Calculated properties

When Al₂PSb (R3m, #160) (-4.5% biaxial (101̄0) strain at constant perpendicular cell length) is calculated with DFT-r2SCAN, the strain energy per atom is 58.30 meV per atom and the average in-plane stress (tensile positive) is -9.156 GPa.

When MgAl₂GeN₄ (I4̄2m, #121) (under biaxial strain of +1.5% in the (100) plane) is calculated with AM05, the calculated band gap is 3.1 eV.

We ran PET-MAD-S 1.6 (machine-learned potential) on Hf₄Ga₂CN (P3̄m1, #164) and found that its Hill shear modulus is 110.6 GPa, its E_Hill is 265.5 GPa, its C11 is 289.9 GPa, its C12 is 76.79 GPa, its C13 is 76.66 GPa and its C33 is 289.2 GPa.

When Li2TlPBr6 (R-3) is calculated with DFT-PBEsol, the cell volume per atom is 29 Å³ per atom.

We ran DFT-r2SCAN on Ti3Pt3Ge2Sn (I-4m2) and found that its cell volume per atom is 18 Å³ per atom.

When FeCoSn2Si2 (C2) is calculated with DFT-HSE06, the DOS near E_F (about ±0.4 eV) is 0.369 states/eV per atom, the Hill shear modulus is 82.36 GPa, the E_Hill is 209.8 GPa, the highest Γ-point phonon frequency of the simulation cell is 323.6 cm^-1, the isotropic Poisson ratio (VRH) is 0.273 and the longitudinal sound velocity v_l (polycrystalline) is 5.873 km/s.

When Co3N (P6322) (+1.5% uniaxial strain along [0001]) is calculated with DFT-PBEsol (remark: without LO-TO splitting), the highest phonon wavenumber at q = 0 (without LO–TO splitting) is 586 cm^-1.

When AuIn (P63/mmc) is calculated with DFT-r2SCAN (remark: without LO-TO splitting), the highest phonon wavenumber at q = 0 (without LO–TO splitting) is 148 cm^-1.

We ran DFT-HSE06 on Ag5Sn (P-62m) (+2% biaxial strain in the (0001) plane, other dimensions held) (remark: doubtful) and found that its strain energy per atom is 8.488 meV per atom.

When Sn2CSi5 (P-42m) is calculated with DFT-PBEsol, the cell volume per atom is 20 Å³ per atom.

When Hf₂GeTiO₈ (Cmm2, #35) (lattice parameters set to Hf₂ZrTiO₈ values) is calculated with DFT-PBEsol, the mean clamped-ion dielectric constant is 5.503 and the static refractive index n(0) averaged over directions is 2.346.

We ran DFT-HSE06 on NiPt2Cu (Pmmm) and found that its magnetic moment is 0.4 μ_B/atom.

When ScAlCO (P63mc) (+1.6% uniaxial strain along [1-100]) is calculated with HSE06+BSE, the exciton binding energy (lowest direct state) is 0.308 eV and the index of refraction at 589 nm (excitons included) is 3.022.

When PbTa₂O₆ (C2/m, #12) is calculated with DFT-PBEsol, the electron effective mass m* is 0.95 m₀.

We ran DFT-PBEsol on BaHBrCl (Pm, #6) (+1% biaxial (001) strain at constant perpendicular cell length) and found that its static k value is 9.

We ran DFT-PBEsol on TaCoGe (P4/nmm, #129) (uniaxial strain ε = +1.5% along [001]) and found that its cell volume per atom is 14 Å³ per atom.

When ScW₂Al₄ (I4/mmm, #139) is calculated with DFT-r2SCAN, the lattice parameter along the a axis is 6.604 Å, the c-axis length is 5.291 Å, the crystallographic density D_x is 7.492 g/cm³ and the mean nearest-neighbour distance is 2.641 Å.

We ran DFT-HSE06 on AlB2-type CrB₂ and found that its magnetic moment is 0.8 μ_B/atom.

We ran optB88-vdW on rock-salt InN (Fm-3m) (+3% uniaxial strain along [110], other dimensions held) (remark: without LO-TO splitting) and found that its highest phonon wavenumber at q = 0 (without LO–TO splitting) is 272 cm^-1. In experiments on InN (F-43m), the highest zone-centre phonon is 457 cm⁻¹ (film, Raman scattering).

We ran DFT-HSE06 on Hf₃PtAl₃Si₂ (P6̄2m, #189) and found that its calculated band gap is 0.0 eV.

We ran HSEsol on GaAlBi2 (I-42d) and found that its calculated band gap is 0.0 eV.

We ran PBEsol+SOC on Sc₃ZnAl₃Si₂ (P6̄2m, #189) and found that its DOS near E_F (about ±0.2 eV) is 0.537 states/eV per atom.

We ran WC on TiCu₅ (F4̄3m, #216) and found that its calculated band gap is 0.0 eV.

When LuScCCl₂ (P2/m, #10) is calculated with HSE06+D3(BJ), the formation energy per atom is -1.8 eV/atom.

We ran DD-PBE0 on CdZn₂SeTe₂ (P2, #3) and found that its calculated band gap is 0.7 eV.

We ran DFT-PBEsol on Pb₂Sn₂Se₂STe (Cm, #8) and found that its highest Γ-point phonon frequency of the simulation cell is 165.7 cm^-1 and its mixing enthalpy with respect to Cm Pb₂Sn₂S₃Te and Cm Pb₂Sn₂Se₃Te is 1.835 meV per atom.

We ran DFT-PBEsol on HfW₃B₄ (Pmm2, #25) and found that its room-temperature resistivity is 21 micro-ohm cm.

When ZnTe (P6422) (-2.4% uniaxial strain along [1-100]) is calculated with DFT-r2SCAN, the strain energy per atom is 3.658 meV per atom and the longitudinal stress in uniaxial tension (+) or compression (−) is -1.861 GPa.

We ran DFT-PBEsol on NiGe3Se2Te2 (Cm) and found that its formation energy per atom is -0.1 eV/atom.

When CuV2O6 (P-1) (+1% uniaxial strain along [001], other dimensions held) is calculated with PBEsol+DMFT, the calculated band gap is 2.3 eV.

When ZrTiAu (Imma) is calculated with PET-OMAD-S (machine-learned potential), the Hill shear modulus is 50.05 GPa, the E_Hill is 133.1 GPa, the isotropic Poisson ratio (VRH) is 0.330, the longitudinal sound velocity v_l (polycrystalline) is 4.400 km/s, the isotropic aggregate V_S is 2.219 km/s and the elastic Debye temperature θ_D is 281.1 K.

When MoCuAl₄ (P4/mmm, #123) is calculated with DFT-r2SCAN, the (ρλ)_c is 14.92 10⁻¹⁶ Ω m².